compound; space group; system; functional; volume [Å³ per atom]; experimental value
cubic TaNiSr₂O₆; Fm3̄m; magnetic ordering: ferromagnetic; DFT-PBEsol; 11.9; -
cubic BiRhSe; P2₁3; -; DFT-PBEsol; 20.6; -
LaCoAuGa2; P4/nmm; -; HSEsol; 18.3; -
hexagonal Pd₃C; P6₃22; -; DFT (LDA); 12.5; -
monoclinic RuCo₄Cu₃; Cm; -; DFT (r2SCAN); 11.6; -
trigonal Zr₂HfSiC₄; P3m1; at 2.5 GPa; hybrid DFT (HSE06); 14.5; -
orthorhombic Al₃Ga₂Sc₃P₈; Cmm2; -; PET-MAD-S 1.6 (machine-learned potential); 22.6; -
Bi2Te3-type indium(III) telluride; -; at 0.5 GPa; DFT (LDA); 28.9; In2Te3 (F-43m) at ambient pressure: volume = 35.18 Å³/atom (diffraction)
Hg2Mg4S3Se3; P3m1; -; DFT-PBEsol; 25.2; -
monoclinic ordered MgTe₀.₅Se₂.₅; C2/c; -; DFT (r2SCAN); 25.6; -
Sc2PtCoGa4; Amm2; -; DFT (r2SCAN); 16.2; -
tetragonal Rh₂ScYTe₂; P4̄m2; -; DFT (r2SCAN); 21.8; -